At the EAM (force field) level, Ag8Cu7Al (space group No. 156) (under uniaxial strain of -0.75% in the [11-20] direction) shows a volume of 15.1 Å³/atom. According to SevenNet-l3i5+D3(BJ) (machine-learned potential), InAlO3 (space group No. 160) (under uniaxial strain of +0.8% in the [0001] direction) has a volume of 11.1 Å³/atom. At the r2SCAN level, MgCu3O4 (space group No. 156) shows a volume of 11.4 Å³/atom. At the PBEsol level, Li2CuCl3 (space group No. 164) (at a pressure of 9 GPa) shows a volume of 13.9 Å³/atom. According to LDA, TiMoSeS (space group No. 156) (under uniaxial strain of +0.75% in the [11-20] direction) has a volume of 14.9 Å³/atom. According to LDA, Ta3NbC4 (space group Pmm2) (+1% uniaxial strain along [001]) has a volume of 11.2 Å³/atom. At the SevenNet-l3i5 (machine-learned potential) level, LuYNi4Si4 (space group No. 12) ((001) in-plane biaxial strain of -0.75%) shows a volume of 14.6 Å³/atom. At the PET-OMat-S (machine-learned potential) level, Cd3ZnS2Se2 (space group No. 160) ((11-20) in-plane biaxial strain of -1.5%) shows a volume of 26.0 Å³/atom. As measured, unstrained TiH2 (I4/mmm) has a volume of 7.25 Å³/atom (diffraction). According to PBEsol, ε-TiH2 (space group I4/mmm) (+1% biaxial strain in the (110) plane) has a volume of 7.0 Å³/atom. At the rev-vdW-DF2 level, SnSSe (space group No. 186) (at a pressure of 1 GPa) shows a volume of 23.0 Å³/atom. When SiC (R3m) is measured, the volume is 10.36 Å³/atom (diffraction). At the non-SCC DFTB (tight binding) level, rock-salt SiC (space group Fm-3m) shows a volume of 11.4 Å³/atom. According to LDA, SnSi2 (space group No. 156) has a volume of 24.1 Å³/atom. According to PBEsol, Ta3V (space group No. 10) ((001) in-plane biaxial strain of -0.8%) has a volume of 16.5 Å³/atom. According to PET-OMat-S (machine-learned potential), stannite copper manganese tin sulfide (space group No. 121) has a volume of 20.6 Å³/atom. As measured, ZnTe (P63mc) has a volume of 27.59 Å³/atom (diffraction). According to MACE-MPA-0+D3(BJ) (machine-learned potential), wurtzite zinc telluride has a volume of 28.7 Å³/atom. At the r2SCAN level, MoV4P5 (space group No. 166) (at a pressure of 8 GPa) shows a volume of 13.5 Å³/atom. At the rev-vdW-DF2 level, WMoS2Se2 (space group P3m1) shows a volume of 19.4 Å³/atom. According to PBEsol, Ga5P2As2Sb (space group No. 44) has a volume of 22.7 Å³/atom. At the PET-OMat-S (machine-learned potential) level, RuIrSi4 (space group No. 166) (remark: doubtful: it relaxed to a cell whose proportions differ from the given one's by over 8%) shows a volume of 15.5 Å³/atom. When Sn (I41/amd) is measured, the volume is 27.06 Å³/atom (298 K, diffraction). According to r2SCAN, Sn (space group Pm-3m) has a volume of 28.5 Å³/atom. As measured, unstrained ZnO (P63mc) has a volume of 11.90 Å³/atom (293 K, diffraction). At the PET-OMAD-S (machine-learned potential) level, wurtzite ZnO (space group P63mc) (+1.5% uniaxial strain along [0001]) shows a volume of 11.9 Å³/atom. According to PBE, GeSiN2O (space group No. 8) ((001) in-plane biaxial strain of -1.5%) has a volume of 12.9 Å³/atom. When unstrained RuB2 (Pmmn) is measured, the volume is 8.97 Å³/atom (diffraction). According to r2SCAN, ruthenium diboride (RuB2) (space group No. 59) ((001) in-plane biaxial strain of +2.4%) has a volume of 9.3 Å³/atom. According to SevenNet-l3i5 (machine-learned potential), YAuCu4 (space group No. 216) ((001) in-plane biaxial strain of +4.5%) has a volume of 15.7 Å³/atom. According to PET-OMat-S (machine-learned potential), Ti2CrN3 (space group No. 164) has a volume of 9.3 Å³/atom. According to PBEsol, FeTi2S4 (space group C2/m) (+2% biaxial strain in the (001) plane) has a volume of 15.1 Å³/atom. According to SevenNet-0 (machine-learned potential), hafnium indium carbide MAX phase (under uniaxial strain of +2.4% in the [1-100] direction) has a volume of 18.0 Å³/atom. At the EAM (force field) level, NiCu2 (space group Fm-3m) shows a volume of 14.1 Å³/atom. At the PBE level, TaMo2 (space group No. 139) shows a volume of 16.5 Å³/atom. In the lab, SiO2 (P3221) at ambient pressure shows a volume of 12.58 Å³/atom (298 K, diffraction). According to MACE-MPA-0 (machine-learned potential), silicon(IV) oxide (SiO2) (space group No. 152) (at a pressure of 9 GPa) has a volume of 11.3 Å³/atom. At the PBE level, In3Al2P2Sb3 (space group No. 44) shows a volume of 29.5 Å³/atom. At the PBEsol level, Ga3AlN2As2 (space group No. 35) ((001) in-plane biaxial strain of +0.5%) shows a volume of 16.3 Å³/atom.